ZrRuSb (zirconium ruthenium antimonide) (space group P$\bar{6}$2m, #189), spin-paired calculation by DFT-r2SCAN → V/N 19.1 A^3/atom
B1 cesium chloride by r2SCAN+rVV10 → V/N 41.5 A^3/atom; vs experiment: volume = 43.24 Å³/atom (diffraction)
CsTlWO$_4$ (cesium thallium tungsten oxide) (space group C2/m, #12) by DFT-r2SCAN → V/N 24.0 A^3/atom
Lu-Cu-Zn-In compound LuCuZnIn (space group F$\bar{4}$3m, #216) by DFT-r2SCAN → V/N 17.9 A^3/atom